DFT results

DFT (PBEsol) gives Ag3Bi2FrRb2 in No. 166 a hole mass (harmonic mean over directions) of 0.502 m_e, a shear modulus (Hill average) of 9.53 GPa, a Young's modulus (Hill average) of 24.36 GPa, an elastic constant C11 of 30.10 GPa and an elastic constant C12 of 11.99 GPa.
hybrid DFT (HSE06) predicts that Cd5Te6Zn in No. 146 has a calculated band gap of 1.62 eV.
DFT (PBEsol) gives CaMg2Se3 in No. 71 an energy of formation of -1.50 eV per atom.
DFT (PBEsol) gives Cl4CuLi3 in No. 121 a lowest optical phonon at the zone centre (negative if imaginary) of 71.67 cm⁻¹, a mean electronic relative permittivity of 2.981, a long-wavelength refractive index (mean over directions) of 1.726 and a birefringence (extraordinary less ordinary index) of -0.003.
GLLB-SC gives wurtzite BeO in No. 186 (uniaxial strain ∥ [11-20]: +2%) a calculated smallest direct gap of 11.11 eV. As measured, unstrained BeO (wurtzite, P63mc) has a band gap of 10.59 eV.
PET-OMAD-S (machine-learned potential) gives GaO3Y in No. 161 a shear modulus (Hill average) of 62.56 GPa, a Young's modulus (Hill average) of 162.9 GPa, a highest zone-centre vibration of the computed cell of 658.0 cm⁻¹, an energy of mixing from Ga2O3 and Y2O3 in the R-3c structure of 4.723 meV/atom, a Poisson's ratio (Hill average) of 0.302 and a longitudinal speed of sound in a polycrystal of 6.010 km/s.
hybrid DFT (HSE06) predicts that LiNaSc2Te4 in No. 82 (at the lattice parameters of NaLiGa2Te4) (remark: without LO-TO splitting) has a top optical phonon of 333 cm⁻¹.
HISS gives Rh2PdAl in P4/mmm (on the lattice of Rh2CuAl) (remark: without LO-TO splitting) a top optical phonon of 318 cm⁻¹.
PET-MAD-S 1.6+D3(BJ) (machine-learned potential) gives monoclinic AlNbO4 in C2/m (+2% biaxial strain in the (001) plane, other dimensions held) an energy relative to the unstrained cell of 12.47 meV/atom and a mean in-plane stress, positive in tension of 8.142 GPa.
DFT (r2SCAN) gives α-AlF3 in No. 167 a volume of 10.7 Å³ per atom. As measured, it has a volume of 10.90 Å³/atom (diffraction).
GFN1-xTB (tight binding) predicts that As3In4P in No. 8 has a volume of 27.6 Å³ per atom.
M11 gives GaN3Sc2 in No. 139 (at a pressure of 6 GPa) a calculated smallest direct gap of 6.979 eV.
evGW@r²SCAN gives K2SSe5Sn2 in No. 1 a calculated smallest direct gap of 3.012 eV.
rev-vdW-DF2 gives BGeMo2 in No. 194 a density of states within about 0.2 eV of the Fermi level of 0.458 states/eV per atom.
r²SCAN+SOC gives sphalerite-type CdTe a calculated smallest direct gap of 0.886 eV. In experiments on CdTe (F-43m), the band gap is 1.5 eV (zinc blende).
WC gives InOSc3 in No. 221 a volume of 17.0 Å³ per atom.
DFT (r2SCAN) predicts that Ag2AsNbO6 in No. 2 has a mean electron mass of 0.70 electron masses.
MACE-MPA-0 (machine-learned potential) predicts that Ba2GeO4 in No. 139 (uniaxial strain ∥ [001]: +2%) has a lowest optical phonon at the zone centre (negative if imaginary) of 94.96 cm⁻¹.
r²SCAN+D3(BJ)-ATM gives WMoSiN in Pmm2 a volume of 12.7 Å³ per atom.
DFT (PBEsol) gives Ga2SeTe2 in No. 109 a volume of 34.0 Å³ per atom.
PET-OMAD-S (machine-learned potential) predicts that Nb3Ta2V in No. 166 has a bulk modulus of 170 GPa.
HISS gives NbRuIrCo in Pmmm (at 4.5 GPa) a volume of 13.2 Å³ per atom.
DFT (LDA) predicts that F6HfLiTl in No. 149 has a hole mass (harmonic mean over directions) of 1.240 m_e.
BEEF-vdW gives As2Co2HfZr in No. 115 a hole mass (harmonic mean over directions) of 1.255 m_e, a shear modulus (Hill average) of 80.62 GPa, a Young's modulus (Hill average) of 205.1 GPa, an elastic constant C11 of 256.3 GPa and an elastic constant C12 of 100.0 GPa.
CAM-B3LYP+SOC gives Sr2Ca2Cd2P2BiSb in Cm (on the lattice of Sr2Ca2Mg2P2BiSb) a calculated smallest direct gap of 3.051 eV.
optB88-vdW predicts that InNb5 in No. 123 ((001) plane strained biaxially by +3.6%) (remark: without LO-TO splitting) has a top optical phonon of 215 cm⁻¹.
GFN1-xTB (tight binding) gives Al4As2PSb in No. 111 a bulk modulus of 71 GPa.
r²SCAN+rVV10 predicts that Ga3ScSe2Te4 in No. 160 has a density of states within about 0.2 eV of the Fermi level of 0.309 states/eV per atom.
hybrid DFT (HSE06) predicts that Ti2Si in I4/mcm has a lowest optical phonon at the zone centre (negative if imaginary) of 145.7 cm⁻¹.
r²SCAN+D3(BJ) gives BiInS6Sb2 in No. 160 a lattice constant a of 3.901 Å, a lattice constant c of 55.16 Å, a density of 5.207 g/cm³ and a mean distance to the nearest neighbour of 2.680 Å.
hybrid DFT (HSE06) predicts that BaCd2 in No. 191 (remark: doubtful: it relaxed to a cell whose proportions differ from the given one's by over 8%; without LO-TO splitting) has a top optical phonon of 104 cm⁻¹.
DFT (r2SCAN) predicts that Mg3CdF8 in Immm has a static permittivity of 6.0.